DFT results

PET-MAD-S 1.6 (machine-learned potential) predicts that Zr3Hf2O10 in I4/mmm (at 1.5 GPa) has a volume of 11 Å³/atom.

r2SCAN predicts that β-silicon nitride (starting from the P63/m structure) has a volume of 10 Å³/atom. Experiment gives it a volume of 10.40 Å³/atom (295 K, diffraction).

PBEsol predicts that TaMo$_{5}$N$_{6}$ in C2/m, no. 12 has a formation energy of -0.7 eV/atom.

PBE predicts that Co6Ir in P-3m1 has a density of states within about 0.4 eV of the Fermi level of 1.052 states/eV per atom, a spin polarisation near the Fermi level of -29.32 % and a largest spin moment on one atom of 1.690 μB.

PBEsol predicts that ZrSi4C3Ge2 in R3m (at 9 GPa) (remark: doubtful: the cells may differ in a second way, such as a distortion that only some of them made, so their differences needn't come from the stated change) has a lattice constant a of 3.037 Å, a lattice constant c of 49.31 Å, a density of 4.866 g/cm³, a mean distance to the nearest neighbour of 2.039 Å, a shortest distance from C to its first shell of neighbours of 1.838 Å and a longest distance from C to its first shell of neighbours of 1.909 Å.

PBEsol gives GeSi$_{2}$N$_{4}$ in Pm, no. 6 (+1.2% isotropic strain within the (001) plane) a longest distance from N to its first shell of neighbours of 1.844 Å and a strain normal to the (001) plane of -0.946 %.

r2SCAN gives ordered W$_{0.5}$Mo$_{0.5}$O$_{3}$ in P4mm, no. 99 (remark: doubtful) a mean electron effective mass of 0.26 m_e.

PET-MAD-S 1.6 (machine-learned potential) predicts that bcc niobium has a shear modulus (Hill average) of 7.86 GPa, a Young's modulus (Hill average) of 23.02 GPa, an elastic constant C11 of 142.6 GPa, an elastic constant C12 of 88.74 GPa, an elastic constant C44 of 2.27 GPa and a Poisson's ratio (Hill average) of 0.464. In the lab, it shows a shear modulus of 38 GPa (annealed), a Young's modulus of 100 GPa (bcc), a C11 of 246.5 GPa (bcc, single crystal, 300 K, adiabatic), a C12 of 134.5 GPa (bcc, single crystal, 300 K, adiabatic), a C44 of 28.7 GPa (bcc, 298 K) and a Poisson's ratio of 0.38 (bcc, 293 K).

PBEsol+D3(BJ)-ATM gives NaMgAs in P4/nmm, no. 129 a shear modulus (Hill average) of 23.60 GPa, a Young's modulus (Hill average) of 58.94 GPa, an elastic constant C11 of 86.44 GPa, an elastic constant C12 of 8.05 GPa and an elastic constant C13 of 21.90 GPa.

AM05 gives Cu$_{2}$MgSnS$_{4}$ (copper magnesium tin sulfide) in P$\bar{3}$m1, no. 164 (pressure: 2 GPa) a density of states within about 0.2 eV of the Fermi level of 0.504 states/eV per atom.

PET-OMat-S+D3(BJ) (machine-learned potential) predicts that InP (indium phosphide) in R$\bar{3}$m, no. 166 has a shear modulus (Hill average) of 29.56 GPa, a Young's modulus (Hill average) of 75.90 GPa, an elastic constant C11 of 98.33 GPa, an elastic constant C12 of 39.31 GPa, an elastic constant C13 of 30.22 GPa and an elastic constant C33 of 132.6 GPa. Experiment gives InP (F-43m) a shear modulus of 33 GPa and a Young's modulus of 89 GPa.

PBE gives Ba2ZrTiO6 in I4mm (on the lattice of Pb2ZrTiO6) (remark: without LO-TO splitting) a highest zone-center phonon frequency of 779 cm-1.